Formula, Space group, Functional, Remark, Formation enthalpy [eV per atom], measured
Au3AgSn4, No. 146, r2SCAN, doubtful: it includes the strain energy of another functional's geometry, 0.0, -
CuSbSe2, No. 99, PBE+D3(BJ), -, 0.0, "CuSbSe2 (Pnma): formation enthalpy -98.4 kJ/mol (at 298 K, by electromotive force measurements)"
HfZrNbN3, No. 156, SevenNet-0 (machine-learned potential), -, -1.5, -
LiPSe2, No. 9, PET-OMAD-S+D3(BJ) (machine-learned potential), -, -0.5, -